Computed values

tetragonal Zr2RuPt3Si4 [P-4m2] (under 20 GPa) was studied in PBEsol, where its N(E) within ~0.2 eV of E_F equals 0.323 states/eV per atom.
Within HSE06, monoclinic UCd2P2O10 [C2/m] is found to have a calculated min. direct gap of 3.664 eV and a direction-averaged hole mass m_h (harmonic mean) of 1.676 m₀.
cubic lanthanum manganite was studied in r2SCAN, where its E_f equals -3.02 eV atom⁻¹. In experiments on LaMnO3 (Pnma), the formation enthalpy is -1425 kJ/mol (298.15 K, experimental standard enthalpy).
monoclinic Ir3Ag4Cu [P2/m] was studied in rSCAN (remark: doubtful: it includes the strain energy of another functional's geometry), where its E_f equals 0.42 eV atom⁻¹.